1. GaCd2AgO4 (I-42m): DFT (r2SCAN) (remark: without LO-TO splitting) highest zone-center phonon frequency 645 cm⁻¹
2. Fr2Na3ICl4 (Cm): DFT (r2SCAN) bulk modulus 15 GPa
3. Ga2AgTa (P4/mmm): hybrid DFT (HSE06) density of states within about 0.2 eV of the Fermi level 0.223 states/eV per atom, shear modulus (Hill average) 62.12 GPa, Young's modulus (Hill average) 162.8 GPa, elastic constant C11 215.3 GPa, elastic constant C12 111.2 GPa, elastic constant C13 102.5 GPa
4. La2CN2O2 (P-3m1): DFT (PBEsol) formation energy -2.21 eV per atom
5. CdZnO2 (P4/mmm), uniaxial [001] strain of +3.6%: DFT (PBEsol) volume 11.6 Å³ per atom
6. Y6P3TeS2 (C2/m): optB86b-vdW density of states within about 0.4 eV of the Fermi level 0.344 states/eV per atom
7. Y2Ga (I4/mmm): DFT (PBEsol) formation energy -0.42 eV per atom
8. HfZr3Ir4As4 (P-43m): DFT (r2SCAN) hole mass (harmonic mean over directions) 0.177 m_e, highest zone-centre vibration of the computed cell 249.8 cm⁻¹, energy of mixing from ZrIrAs and HfIrAs in the F-43m structure -0.366 meV/atom
9. Ni2La2GeAs (P-6m2): DFT (r2SCAN) volume 20.9 Å³ per atom
10. LiTl2GaF6 (P-3m1): hybrid DFT (HSE06) theoretical band gap 6.06 eV
11. Ti2Pt2GeSi (P-4m2): DFT (PBEsol) (remark: doubtful) static dielectric constant 23.5
12. Al2Ca2O5 (Ima2): DFT (LDA) theoretical band gap 3.75 eV
13. CuTi3 (Pm-3n): PET-OMAD-S (machine-learned potential) bulk modulus 113 GPa
14. B4 MgSe, biaxial ε_∥ = +2%, (0001) plane: DFT (r2SCAN) lowest optical phonon at the zone centre (negative if imaginary) 64.05 cm⁻¹, mean electronic relative permittivity 4.242, long-wavelength refractive index (mean over directions) 2.060, birefringence (extraordinary less ordinary index) 0.024 [measured: unstrained MgSe (phase not stated): refractive index = 2.42 (at 589 nm); unstrained MgSe (rock-salt, Fm-3m): electronic permittivity = 5.95]
15. Y2CaO4 (Fd-3m): hybrid DFT (HSE06) theoretical band gap 5.81 eV
16. fergusonite LuNbO4 (C2/c), +1% biaxial strain in the (001) plane: PBEsol0+SOC (remark: without LO-TO splitting) highest zone-center phonon frequency 835 cm⁻¹
17. Co2CaP2 (I4/mmm): DFT (r2SCAN) (remark: without LO-TO splitting) highest zone-center phonon frequency 369 cm⁻¹
18. CoIrRuNb (Pmmm), at 4.5 gigapascals: DFT (PBEsol) volume 13.4 Å³ per atom
19. PbOsNbLi (F-43m): DFT (LDA) mean electron effective mass 0.39 electron masses
20. TiCu4Te4 (I-42m): DFT (r2SCAN) volume 23.8 Å³ per atom
21. AlAgSiTe2Se2 (C2): PET-OMAD-S (machine-learned potential) shear modulus (Hill average) 19.30 GPa, Young's modulus (Hill average) 48.49 GPa, highest zone-centre vibration of the computed cell 386.4 cm⁻¹, energy of mixing from AgAlSiTe4 and AgAlSiSe4 in the I-4 structure 11.08 meV/atom, Poisson's ratio (Hill average) 0.256, longitudinal speed of sound in a polycrystal 3.396 km/s
22. SnLa2Se (P4/mmm): DFT (r2SCAN) density of states within about 0.2 eV of the Fermi level 0.223 states/eV per atom, mean Fermi velocity 5.044 10⁵ m/s
23. GaMg2AsN4 (Pmn21): DFT (r2SCAN) (remark: doubtful) hole mass (harmonic mean over directions) 1.594 m_e
24. ZnCd4S4Te (Imm2): PET-MAD-S 1.6 (machine-learned potential) (remark: without LO-TO splitting) highest zone-center phonon frequency 288 cm⁻¹
25. Au2ScLuO6 (P2/m): hybrid DFT (HSE06) theoretical smallest direct gap 2.122 eV
26. GaVF6 (R-3), biaxial ε_∥ = +2.25%, (0001) plane: DFT (PBEsol) lowest optical phonon at the zone centre (negative if imaginary) 101.8 cm⁻¹
27. Cd2SrBa2 (P-3m1): MACE-MPA-0 (machine-learned potential) (remark: without LO-TO splitting) highest zone-center phonon frequency 89 cm⁻¹
28. Pb4ZnSSe4 (Imm2): DFT (PBEsol) volume 25.8 Å³ per atom
29. Pd2TaHf3Sb6 (Fmm2): r2SCAN+SOC density of states within about 0.4 eV of the Fermi level 0.487 states/eV per atom, energy of mixing from Ta2PdSb3 and Hf2PdSb3 in the P-4m2 structure 2.383 meV/atom
30. TiZrO4Br4 (C2): MACE-MPA-0+D3(BJ) (machine-learned potential) lowest optical phonon at the zone centre (negative if imaginary) 64.96 cm⁻¹
31. SnPt2Rh (P4/mmm): optB88-vdW density of states within about 0.2 eV of the Fermi level 0.664 states/eV per atom, mean Fermi velocity 2.942 10⁵ m/s
32. TeO2 (C2), biaxial ε_∥ = -1.5%, (100) plane: PET-OMAD-S+D3(BJ) (machine-learned potential) (remark: doubtful: it relaxed to a cell whose proportions differ from the given one's by over 8%) volume 14.0 Å³ per atom [measured: unstrained TeO2 (P41212): volume = 14.66 Å³/atom (diffraction)]